According to DFT-LDA, C1 Ge2 Si3 (P3m1) (remark: doubtful: it includes the strain energy of another functional's geometry) has a formation energy per atom of 0.33 eV per atom.
According to r²SCAN, Cr1 F6 Fe1 Na2 (C2/m) has an electronic density of states near the Fermi level (within about 0.2 eV) of 0.305 states/eV per atom, an electron spin polarization in an energy window around E$_F$ of -16.05 % and a largest local magnetic moment (spin contribution) of 3.409 μB.
According to GGA-PBE, InBSbAs (Pmm2) has a formation energy per atom of 0.29 eV per atom.
Measurements on unstrained FeP (MnP type, Pnma) find an ordered moment of 0.41 μB (for Fe, double-helix order). At the GGA-PBE level, MnP-type iron(III) phosphide (Pnma) (under biaxial strain of -1.5% in the (001) plane, other dimensions fixed) shows a largest local magnetic moment (spin contribution) of 0.614 μB and an average in-plane stress (tensile positive) of -7.633 GPa.
According to PET-OMAD-S (machine-learned potential), Cd4 S1 Se1 Te2 (Pm) (remark: without LO-TO splitting) has a highest-frequency Γ mode without LO–TO splitting of 259 cm⁻¹.
At the MACE-MPA-0 (machine-learned potential) level, C4 Mo1 Ta2 V1 (C2/m) (remark: without LO-TO splitting) shows a highest-frequency Γ mode without LO–TO splitting of 652 cm⁻¹.
At the PET-OMat-S (machine-learned potential) level, C2 Ge1 Pb3 (P6$_3$mc) shows a stiffness matrix element C44 of 19.89 GPa.
In the lab, In0.5Ga0.5P (R3m) shows a band gap of 1.85 eV (CuPt-ordered, 298 K, ordered alloy, smallest gap observed). At the HSE06@PBE level, CuPt-ordered In$_{0.5}$Ga$_{0.5}$P shows a computed band gap E$_g$ of 1.44 eV.
Measurements on CuSe (P63/mmc) find a volume of 19.31 Å³/atom (diffraction). According to PBE+D3(BJ), CuSe (cupric selenide) (P4/nmm) has a volume of 18.0 Å^3/atom.
In the lab, YNbO4 (C2/c) at ambient pressure shows a band gap of 4.1 eV. At the SCAN level, YNbO$_4$ (yttrium orthoniobate) (P-4m2) (6 GPa) shows a computed band gap E$_g$ of 2.14 eV.
At the PBE0@PBE level, a sheet of BiSb5Se3Te6 (+1.5% uniaxial strain along a shortest lattice vector) shows a VBM depth below vacuum of 5.46 eV.
According to PBE+D3(BJ), Hf1 S2 Se2 Sn1 (Pm) (-1% [001] uniaxial strain) has a volume of 23.8 Å^3/atom.
Measurements on Na3As (P63/mmc) find a volume of 25.17 Å³/atom (diffraction). At the MACE-MPA-0 (machine-learned potential) level, Na3As (P63/mmc) shows a volume of 25.4 Å^3/atom.
According to GGA-PBEsol, Cu3Zn2Al5 (Cm) has an a of 12.10 Å, a cell length b of 4.174 Å, a lattice parameter c of 7.030 Å, a ρ$_{calc}$ of 5.224 g cm⁻³, a mean NN distance of 2.477 Å and a conventional unit cell angle β of 125.2 deg.
At the GGA-PBE level, As1 Ca3 Sb1 (Pmm2) (-1% isotropic strain within the (001) plane) shows a lowest zone-center optical phonon frequency (negative if imaginary) of 67.17 cm⁻¹.
Measurements on unstrained Ca4Al6O13 (I-43m) find a volume of 15.12 Å³/atom (diffraction). According to rigid-ion Morse (force field), Ca$_4$Al$_6$O$_{13}$ (C4A3) (I-43m) (-2% isotropic strain within the (001) plane) has a volume of 14.4 Å^3/atom.